Mg2Pb (space group Fm-3m) | DFT (PBEsol) | V/N 27 Å³ per atom [lab value: volume 26.38 Å³/atom (293 K, diffraction)]
iridium (Ir), -1.5% biaxial strain in the (001) plane | DFT-LDA | V/N 14 Å³ per atom [lab value: unstrained Ir (Fm-3m): volume 14.15 Å³/atom (diffraction)]
B1 barium telluride, at 2 GPa | PBE+D4 | V/N 40 Å³ per atom [lab value: BaTe (Fm-3m) at ambient pressure: volume 42.62 Å³/atom (diffraction)]
delafossite LaCuO2, at 4 GPa | DFT (PBEsol) | V/N 17 Å³ per atom [lab value: LaCuO2 (R-3m) at ambient pressure: volume 18.10 Å³/atom (diffraction)]
HgH2 (space group P42/mnm) | DFT (PBEsol) | V/N 15 Å³ per atom
ordered Al0.25Ga0.75Sb (space group P-43m) | DFT-LDA | V/N 28 Å³ per atom
alpha-quartz silica (space group P3_121) | DFT (PBE) | V/N 13 Å³ per atom [lab value: volume 12.54 Å³/atom (diffraction)]
NiAs-type SnCu (space group P6_3/mmc), -2.4% biaxial strain in the (0001) plane | r2SCAN meta-GGA | V/N 18 Å³ per atom [lab value: unstrained SnCu (P63/mmc): volume 19.33 Å³/atom (diffraction)]
niobium (Nb), at 8 GPa | EAM (force field) | V/N 17 Å³ per atom [lab value: Nb (Im-3m) at ambient pressure: volume 17.98 Å³/atom (diffraction)]
antifluorite Mg2Ge (space group Fm-3m) | DFT (PBEsol) | V/N 21 Å³ per atom
aluminum arsenide (AlAs), -1.5% biaxial strain in the (001) plane | PBE+D3(BJ) | V/N 22 Å³ per atom [lab value: unstrained AlAs (F-43m): volume 22.67 Å³/atom (diffraction)]
zinc-blende InP (space group F-43m), -1.5% uniaxial strain along [111] | GFN1-xTB (tight binding) | V/N 26 Å³ per atom [lab value: unstrained InP (F-43m): volume 25.27 Å³/atom (diffraction)]
gamma-titanium aluminide, at 5 GPa | vdW-DF-cx | V/N 15 Å³ per atom
GaAl2P3 (space group I-4m2) | GFN1-xTB (tight binding) | V/N 22 Å³ per atom
Li3Zn2 (space group R-3m) | r2SCAN meta-GGA | V/N 15 Å³ per atom
boron nitride (BN) (space group F-43m), at 6 GPa | r2SCAN meta-GGA | V/N 6 Å³ per atom [lab value: BN (F-43m) at ambient pressure: volume 5.91 Å³/atom (diffraction)]
hexagonal rhenium diboride, at 8 GPa | PET-MAD-S 1.6 (machine-learned potential) | V/N 9 Å³ per atom [lab value: ReB2 (P63/mmc) at ambient pressure: volume 9.08 Å³/atom (diffraction)]
Au2PdSn (space group P-6m2) | r2SCAN meta-GGA | V/N 21 Å³ per atom
rock-salt CaSe (space group Fm-3m), -1.2% biaxial strain in the (001) plane | SevenNet-0 (machine-learned potential) | V/N 26 Å³ per atom
rock salt cadmium telluride (space group Fm-3m) | PET-OMAD-S (machine-learned potential) | V/N 27 Å³ per atom [lab value: CdTe (F-43m): volume 34.01 Å³/atom (diffraction)]
Ti2InC MAX phase | r2SCAN meta-GGA | V/N 15 Å³ per atom
antifluorite rubidium sulfide (space group Fm-3m), at 6 GPa | DFT (PBEsol) | V/N 30 Å³ per atom [lab value: Rb2S (Fm-3m) at ambient pressure: volume 37.31 Å³/atom (diffraction)]
titanium nitride (TiN) | DFT (PBEsol) | V/N 9 Å³ per atom [lab value: volume 9.49 Å³/atom (diffraction)]
cubic strontium fluoride (space group Fm-3m), -2.4% biaxial strain in the (001) plane | PET-OMat-S (machine-learned potential) | V/N 16 Å³ per atom [lab value: unstrained SrF2 (Fm-3m): volume 16.26 Å³/atom (diffraction)]